Simulation summary

1. AlN [Fm-3m], at 15 GPa: r²SCAN unit-cell edge length a 3.969 Å, ρ$_{calc}$ 4.356 g/cc, average nearest-neighbor distance 1.984 Å, distance from aluminum to the closest atom in its first coordination shell 1.984 Å, longest center-to-vertex distance in the Al coordination polyhedron 1.984 Å, (V − V$_{0}$)/V$_{0}$ -4.779 % [experimental value: AlN (Fm-3m) at ambient pressure: a = 4.045 Å (powder); AlN (wurtzite, P63mc) at ambient pressure: density = 3.26 g/cm³ (300 K)]
2. Fe2CrCSn [P4/mmm], -3% uniaxial strain along [001]: r²SCAN unit-cell edge length a 3.924 Å, c 3.939 Å, ρ$_{calc}$ 8.059 g/cc, average nearest-neighbor distance 2.126 Å, distance from iron to the closest atom in its first coordination shell 1.962 Å, longest center-to-vertex distance in the Fe coordination polyhedron 1.962 Å
3. tetragonal In$_{2}$ZnSc$_{3}$ [P4/mmm, #123]: r²SCAN unit-cell edge length a 3.402 Å, c 10.88 Å, ρ$_{calc}$ 5.670 g/cc, average nearest-neighbor distance 2.981 Å, In–neighbour distance averaged over the 14 closest atoms 3.258 Å
4. trigonal AlB$_{3}$P$_{2}$As$_{2}$ [P3m1, #156], (0001) biaxial strain, ε = +1%: r²SCAN unit-cell edge length a 3.439 Å, c 11.63 Å, ρ$_{calc}$ 3.779 g/cc, average nearest-neighbor distance 2.065 Å, distance from boron to the closest atom in its first coordination shell 1.983 Å, longest center-to-vertex distance in the B coordination polyhedron 2.109 Å
5. monoclinic ordered Hf$_{0.25}$Zr$_{0.5}$Ti$_{0.25}$O$_{2}$ [Pm, #6], (001) biaxial strain, ε = +3%: r²SCAN unit-cell edge length a 6.548 Å, b lattice parameter 4.078 Å, c 9.043 Å, ρ$_{calc}$ 3.692 g/cc, average nearest-neighbor distance 1.943 Å, distance from oxygen to the closest atom in its first coordination shell 1.806 Å
6. tetragonal Ni$_{2}$BaP$_{2}$ [I4/mmm, #139], (001) biaxial strain, ε = +3.6%: PBEsol unit-cell edge length a 3.998 Å, c 11.38 Å, ρ$_{calc}$ 5.782 g/cc, average nearest-neighbor distance 2.468 Å, distance from nickel to the closest atom in its first coordination shell 2.243 Å, longest center-to-vertex distance in the Ni coordination polyhedron 2.243 Å [experimental value: unstrained Ni2BaP2 (I4/mmm): a = 3.947, c = 11.82 Å]
7. Nb4AlC2As [P-6m2]: r²SCAN unit-cell edge length a 3.230 Å, c 12.86 Å, ρ$_{calc}$ 7.113 g/cc, average nearest-neighbor distance 2.342 Å
8. K2LiAlH6 [Fm-3m], at 4.5 GPa: r²SCAN unit-cell edge length a 7.492 Å, ρ$_{calc}$ 1.867 g/cc, average nearest-neighbor distance 1.952 Å, distance from potassium to the closest atom in its first coordination shell 2.652 Å, longest center-to-vertex distance in the K coordination polyhedron 2.652 Å, (V − V$_{0}$)/V$_{0}$ -10.57 % [experimental value: K2LiAlH6 (R-3m) at ambient pressure: density = 1.571 g/cm³]
9. orthorhombic ordered ZrPTe$_{0.5}$Se$_{0.5}$ [Imm2, #44]: r²SCAN unit-cell edge length a 3.612 Å, b lattice parameter 5.152 Å, c 13.26 Å, ρ$_{calc}$ 6.068 g/cc, average nearest-neighbor distance 2.660 Å, P–neighbour distance averaged over the 6 closest atoms 2.710 Å
10. zinc blende magnesium selenide [F$\bar{4}$3m, #216], (111) biaxial strain, ε = -2.4%: r²SCAN unit-cell edge length a 5.881 Å, ρ$_{calc}$ 3.376 g/cc, average nearest-neighbor distance 2.542 Å, distance from magnesium to the closest atom in its first coordination shell 2.542 Å, longest center-to-vertex distance in the Mg coordination polyhedron 2.563 Å, lattice strain perpendicular to the (111) planes 1.845 % [experimental value: unstrained MgSe (phase not stated): density = 4.21 g/cm³]
11. CuGaC4N4 [P-43m], -0.75% uniaxial strain along [111]: r²SCAN unit-cell edge length a 5.809 Å, ρ$_{calc}$ 2.011 g/cc, average nearest-neighbor distance 1.311 Å, distance from copper to the closest atom in its first coordination shell 1.925 Å, longest center-to-vertex distance in the Cu coordination polyhedron 1.927 Å, average Poisson strain 0.331 % [experimental value: unstrained CuGaC4N4 (P-43m): a = 5.729 Å (X-ray powder diffraction)]
12. SrYCuS3 [Cmcm]: r²SCAN unit-cell edge length a 3.936 Å, b lattice parameter 13.00 Å, c 10.22 Å, ρ$_{calc}$ 4.271 g/cc, average nearest-neighbor distance 2.511 Å
13. tetragonal ordered Sn$_{0.5}$Ge$_{0.5}$O [P4mm, #99], (001) biaxial strain, ε = -1.5%: rVV10 unit-cell edge length a 3.720 Å, c 4.765 Å, ρ$_{calc}$ 5.625 g/cc, average nearest-neighbor distance 2.148 Å, distance from tin to the closest atom in its first coordination shell 2.236 Å, longest center-to-vertex distance in the Sn coordination polyhedron 2.236 Å
14. hexagonal AuCaSb [P6$_{3}$mc, #186], uniaxial [1$\bar{1}$00] strain of -1.2%: r²SCAN unit-cell edge length a 4.615 Å, c 8.078 Å, ρ$_{calc}$ 7.926 g/cc, average nearest-neighbor distance 2.862 Å, distance from gold to the closest atom in its first coordination shell 2.710 Å, longest center-to-vertex distance in the Au coordination polyhedron 3.491 Å
15. rhombohedral magnesium zirconium trioxide (MgZrO$_{3}$) [R3c, #161]: PBEsol unit-cell edge length a 5.282 Å, c 14.19 Å, ρ$_{calc}$ 4.753 g/cc, average nearest-neighbor distance 2.037 Å
16. rock-salt ScSe [Fm-3m]: r²SCAN unit-cell edge length a 5.460 Å, ρ$_{calc}$ 5.057 g/cc, average nearest-neighbor distance 2.730 Å, distance from scandium to the closest atom in its first coordination shell 2.730 Å, longest center-to-vertex distance in the Sc coordination polyhedron 2.730 Å [experimental value: a = 5.398 Å (NaCl type, 298 K)]
17. rhombohedral AlGaS$_{3}$ [R3c, #161]: r²SCAN unit-cell edge length a 6.087 Å, c 16.51 Å, ρ$_{calc}$ 3.628 g/cc, average nearest-neighbor distance 2.375 Å
18. SnMoS4 [R3m]: r²SCAN+D3(BJ) unit-cell edge length a 3.376 Å, c 36.72 Å, ρ$_{calc}$ 4.714 g/cc, average nearest-neighbor distance 2.496 Å
19. tetragonal Cu$_{2}$BaS$_{2}$ [I4$_{1}$/amd, #141], (001) biaxial strain, ε = -3%: r²SCAN unit-cell edge length a 6.204 Å, c 12.45 Å, ρ$_{calc}$ 4.553 g/cc, average nearest-neighbor distance 2.334 Å, distance from copper to the closest atom in its first coordination shell 2.142 Å, longest center-to-vertex distance in the Cu coordination polyhedron 2.142 Å
20. tetragonal ZrCo$_{2}$Ge$_{2}$ [I4/mmm, #139]: r²SCAN unit-cell edge length a 3.794 Å, c 9.983 Å, ρ$_{calc}$ 8.191 g/cc, average nearest-neighbor distance 2.418 Å, distance from zirconium to the closest atom in its first coordination shell 2.947 Å, longest center-to-vertex distance in the Zr coordination polyhedron 3.135 Å
21. rhombohedral Au$_{3}$Na$_{2}$KSbP [R3m, #160], (0001) biaxial strain, ε = +1.6%: r²SCAN unit-cell edge length a 5.978 Å, c 19.76 Å, ρ$_{calc}$ 6.752 g/cc, average nearest-neighbor distance 2.745 Å, distance from antimony to the closest atom in its first coordination shell 2.703 Å, longest center-to-vertex distance in the Sb coordination polyhedron 2.703 Å
22. rhombohedral ScLaP$_{2}$ [R$\bar{3}$m, #166]: r²SCAN unit-cell edge length a 4.038 Å, c 19.67 Å, ρ$_{calc}$ 4.410 g/cc, average nearest-neighbor distance 2.800 Å
23. cubic SrTiO3 [Pm-3m]: r²SCAN unit-cell edge length a 3.907 Å, ρ$_{calc}$ 5.109 g/cc, average nearest-neighbor distance 2.115 Å, distance from titanium to the closest atom in its first coordination shell 1.953 Å, longest center-to-vertex distance in the Ti coordination polyhedron 1.953 Å [experimental value: a = 3.907 Å (powder X-ray diffraction), density = 5.11 g/cm³ (cubic)]
24. orthorhombic SrAs [Immm, #71]: r²SCAN unit-cell edge length a 4.656 Å, b lattice parameter 6.806 Å, c 8.289 Å, ρ$_{calc}$ 4.110 g/cc, average nearest-neighbor distance 2.824 Å